{"compound": "Cr₃Ta₂Si(130) surface", "space_group": "Cmcm, #63", "system": "non-spin-polarized", "method": "r²SCAN", "work function φ [eV]": 4.18}
{"compound": "orthorhombic calcium zirconate(001) surface", "method": "r2SCAN+rVV10", "surface energy [J/m^2]": 1.50}
{"compound": "AcVO3", "space_group": "Pm-3m", "method": "r²SCAN", "net magnetic moment μ [μB/atom]": 0.00}
{"compound": "Y₂Ba₂O₅", "space_group": "C2/m, #12", "system": "Brᵢ center", "method": "r²SCAN", "volume change on inserting one Br atom [Å3]": 22.5, "net spin moment change of the simulation cell after inserting one bromine atom [μB]": 1}
{"compound": "Li₂SiOS₂", "space_group": "Cmc2₁, #36", "method": "r²SCAN", "net magnetic moment μ [μB/atom]": 0.00}
{"compound": "pyrochlore-type scandium disilicate", "system": "Seᵢ center", "method": "r2SCAN, against HSE06's band edges", "donor transition level below the conduction band minimum [eV]": 2.51, "EA − EV [eV]": 3.85, "trap depth of the deepest defect level, relative to the nearest band edge [eV]": 2.51}
{"compound": "TiNbAlC", "space_group": "P-3m1", "method": "r²SCAN", "atomic volume [A^3/atom]": 14.2}
{"compound": "Ag3PO4", "space_group": "P-43n", "method": "HSE", "calculated lowest direct bandgap [eV]": 1.92, "calculated electronic band gap Eg with SOC included [eV]": 1.76}
{"compound": "Ca₂H₃Br", "space_group": "P-3m1, #164", "method": "HSE", "calculated band-gap energy [eV]": 2.55}
{"compound": "TiCu₄Te₄(112) surface", "space_group": "I-42m, #121", "method": "r²SCAN", "surface energy [J/m^2]": 0.45}
{"compound": "Nb3Mo3AlSn", "space_group": "R3", "method": "r²SCAN", "atomic volume [A^3/atom]": 16.9}
{"compound": "TiW15Ru48", "space_group": "Fmm2", "method": "r²SCAN", "calculated band-gap energy [eV]": 0.00}
{"compound": "NaCl-type magnesium telluride", "lab value": "MgTe (F-43m): band gap = 3.6 eV; MgTe (phase not stated): band gap = 3.6 eV", "method": "HSE", "calculated lowest direct bandgap [eV]": 3.10, "calculated electronic band gap Eg with SOC included [eV]": 0.78}
{"compound": "AlGa₇As₈", "space_group": "F-43m, #216", "method": "HSE", "ΔEf [eV/atom]": -0.47}
{"compound": "WFe₂O₆", "space_group": "Pbcn, #60", "method": "HSE", "net magnetic moment μ [μB/atom]": 0.00}
{"compound": "YPtSn", "space_group": "P-62m", "method": "r²SCAN", "shear modulus [GPa]": 60, "Young's modulus E [GPa]": 154}
{"compound": "Sn₂Ca₆O", "space_group": "Fm-3m, #225", "method": "r2SCAN+rVV10", "shear modulus [GPa]": 40, "Young's modulus E [GPa]": 93}
{"compound": "Hf₃Sc₂N₄(010) surface", "space_group": "C2/m, #12", "method": "r²SCAN", "surface energy [J/m^2]": 1.56}
{"compound": "GaInAg₂Se₄", "space_group": "I-4, #82", "method": "an optimally tuned hybrid (PBE-based)", "tuned SR EXX fraction [%]": 30.7, "Wannier spread Ω of the orbital used for tuning [Å²]": 2.53}
{"compound": "Zr₂Lu₂O₇", "space_group": "C2/m, #12", "method": "r²SCAN", "high-frequency dielectric constant ε∞ (r2SCAN)": 3.60}
{"compound": "PaPt2Al", "space_group": "P63/mmc", "method": "r²SCAN", "atomic volume [A^3/atom]": 18.9}
{"compound": "CuAsTe(011) surface", "space_group": "Pnma, #62", "method": "RPBE", "remark": "on (011), next to As and Te", "dissociative chemisorption energy of H₂ with fragments on neighbouring sites at the RPBE level [eV]": 0.63}
{"compound": "NbPSe", "space_group": "Immm", "method": "GGA-PBEsol", "net magnetic moment μ [μB/atom]": 0.00}
{"compound": "ilmenite-type MnSnO3", "space_group": "R-3", "method": "HSE", "site magnetic moment (max.) [μB]": 4.22, "volume magnetization μ0M [T]": 0.00, "energy change from FM to the most stable non-FM ordering [meV per magnetic atom]": -19}
{"compound": "magnesium selenate (MgSeO₄)", "space_group": "Cmcm, #63", "method": "r2SCAN+U+rVV10", "net magnetic moment μ [μB/atom]": 0.00}
{"compound": "PtAl5", "space_group": "I4/mcm", "method": "r²SCAN", "mass per unit volume [g/cm^3]": 5.44, "signed distance to the hull of all other phases (positive above) [meV atom⁻¹]": 36, "cohesive energy [eV/atom]": 4.39, "DOS at EF [per eV per atom]": 0.17}
{"compound": "HfMgSc₂", "space_group": "P4/mmm, #123", "method": "r2SCAN+rVV10", "net magnetic moment μ [μB/atom]": 0.00}
{"compound": "GaNiNb₄(111) surface", "space_group": "P4/mcc, #124", "system": "non-spin-polarized", "method": "r²SCAN", "work function φ [eV]": 4.06}
{"compound": "Y3Zn11", "space_group": "Immm", "method": "r²SCAN", "ΔEf [eV/atom]": -0.39}
{"compound": "CdBa₂Se₃", "space_group": "Pnma, #62", "method": "the study of doping limits (r2SCAN+rVV10, against HSE06's band edges)", "n-type doping limit below the CBM [eV]": 0.24, "p-type dopability limit above the valence band edge [eV]": -0.26, "lesser of the p-type doping limit above EV and the n-type doping limit below EC [eV]": -0.26}
{"compound": "AlKTe₂", "space_group": "C2/c, #15", "method": "DD-RSH-CAM with spin-orbit coupling", "calculated band-gap energy [eV]": 3.39}
{"compound": "NbTi₂O₆", "space_group": "P4₂/mnm, #136", "system": "element: H", "method": "r²SCAN", "calculated bandgap of the H-filled structure [eV]": 0.00}